Simulation summary

Q: What does PBE0 give for K2NiF4-type Ca2SiO4 (biaxially strained by +1% in the (100) plane)?
A: The lowest optical-branch frequency at the BZ center (negative for an imaginary mode) is 192.9 1/cm.

Task: estimate the r2SCAN result for In2Al2N3Sb (Pm).
Answer: lowest optical-branch frequency at the BZ center (negative for an imaginary mode) 66.39 1/cm

Task: estimate the r2SCAN result for YNiGe2 (Amm2).
Answer: lowest optical-branch frequency at the BZ center (negative for an imaginary mode) 36.85 1/cm

Q: What does r2SCAN give for Ta3NbCo4Ge4 (P-43m) (-0.5% [110] uniaxial strain)?
A: The lowest optical-branch frequency at the BZ center (negative for an imaginary mode) is 120.8 1/cm.

Q: What does HSE06 give for In2Al3As2Sb3 (R3m) (-1.5% biaxial strain in the (0001) plane)?
A: The lowest optical-branch frequency at the BZ center (negative for an imaginary mode) is 35.92 1/cm.

Q: What does SevenNet-l3i5 (machine-learned potential) give for MnP-type NiSi (-2% [100] uniaxial strain)?
A: The lowest optical-branch frequency at the BZ center (negative for an imaginary mode) is 117.3 1/cm.

Q: What does optB88-vdW give for SrPt2Al (R-3m)?
A: The lowest optical-branch frequency at the BZ center (negative for an imaginary mode) is 92.09 1/cm.

Task: estimate the PET-OMat-S (machine-learned potential) result for Cd2Hg2SeTe3 (Pmm2).
Answer: lowest optical-branch frequency at the BZ center (negative for an imaginary mode) 23.21 1/cm, average lattice thermal conductivity at 300 K 1.175 W/(m·K) and κl,avg (300 K, no isotope scattering) 1.178 W/(m·K)

Task: estimate the PBEsol result for ZnS (P4_2/mnm).
Answer: lowest optical-branch frequency at the BZ center (negative for an imaginary mode) 29.97 1/cm, mean high-frequency relative permittivity 5.759, average lattice thermal conductivity at 300 K 16.51 W/(m·K), phonon thermal conductivity κph in the plane normal to c at 300 K 14.57 W/(m·K), κl,avg (300 K, no isotope scattering) 17.40 W/(m·K) and n∞ (orientational average) 2.400
In experiments on ZnS (F-43m), the thermal conductivity is 18.6 W/(m K) (polycrystal, 99.99% dense, 300 K, steady-state longitudinal heat flow). In experiments on ZnS (phase not stated), the refractive index is 2.4 (Ag-activated). In experiments on ZnS (wurtzite, P63mc), the thermal conductivity is 27 W/(m K) (in the basal plane). In experiments on ZnS (zincblende, F-43m), the electronic permittivity is 5.14.

Task: estimate the PBEsol result for V2Al (Cmcm) (at 3 GPa).
Answer: lowest optical-branch frequency at the BZ center (negative for an imaginary mode) 162.7 1/cm

Task: estimate the PBEsol result for Cu2CaCl4 (P-42m).
Answer: lowest optical-branch frequency at the BZ center (negative for an imaginary mode) 36.92 1/cm, mean high-frequency relative permittivity 3.688, n∞ (orientational average) 1.920 and optical birefringence (extraordinary minus ordinary) -0.050

Q: What does LDA give for SnCl2 (C2/m) (biaxially strained by +2.4% in the (100) plane)?
A: The lowest optical-branch frequency at the BZ center (negative for an imaginary mode) is 34.19 1/cm.

Task: estimate the PET-OMat-S (machine-learned potential) result for CrB4 (Immm).
Answer: lowest optical-branch frequency at the BZ center (negative for an imaginary mode) 426.3 1/cm

Q: What does MACE-MPA-0+D3(BJ) (machine-learned potential) give for InAlGa2Se6 (Cm)?
A: The lowest optical-branch frequency at the BZ center (negative for an imaginary mode) is 44.28 1/cm.

Task: estimate the r2SCAN result for Rb2TeO2F4 (I4/m) (-2.4% [001] uniaxial strain).
Answer: lowest optical-branch frequency at the BZ center (negative for an imaginary mode) 48.48 1/cm, mean high-frequency relative permittivity 2.130, n∞ (orientational average) 1.459 and optical birefringence (extraordinary minus ordinary) 0.042

Task: estimate the PBEsol result for Ni2Cu2Sn (I4mm).
Answer: lowest optical-branch frequency at the BZ center (negative for an imaginary mode) 111.7 1/cm

Task: estimate the r2SCAN result for HgPbF6 (R-3) (at the lattice parameters of HgSnF6).
Answer: lowest optical-branch frequency at the BZ center (negative for an imaginary mode) 61.78 1/cm

Task: estimate the PBEsol result for Hg2Ge2P3As (C2).
Answer: lowest optical-branch frequency at the BZ center (negative for an imaginary mode) 34.24 1/cm

Task: estimate the rev-vdW-DF2 result for AuSnBi (F-43m).
Answer: lowest optical-branch frequency at the BZ center (negative for an imaginary mode) 80.56 1/cm

Task: estimate the PET-MAD-S 1.6 (machine-learned potential) result for hcp Ru (P63/mmc) (+1% uniaxial strain along [1-100]).
Answer: lowest optical-branch frequency at the BZ center (negative for an imaginary mode) 185.9 1/cm

Q: What does SevenNet-0 (machine-learned potential) give for corundum-type V2O3 (R-3c)?
A: The lowest optical-branch frequency at the BZ center (negative for an imaginary mode) is 116.5 1/cm.

Q: What does SOGGA give for Ca3AlO (Pm-3m) (-1% [110] uniaxial strain)?
A: The lowest optical-branch frequency at the BZ center (negative for an imaginary mode) is 148.7 1/cm.

Q: What does r²SCAN+D3(BJ) give for K2SrSnS4 (I-42m) (-4.5% biaxial (001) strain at constant perpendicular cell length)?
A: The lowest optical-branch frequency at the BZ center (negative for an imaginary mode) is 82.92 1/cm, the mean high-frequency relative permittivity is 4.629, the n∞ (orientational average) is 2.151 and the optical birefringence (extraordinary minus ordinary) is 0.065.

Q: What does r2SCAN give for Cu2CdSiSSe3 (Cm) (-0.8% uniaxial strain along [100])?
A: The lowest optical-branch frequency at the BZ center (negative for an imaginary mode) is 49.48 1/cm.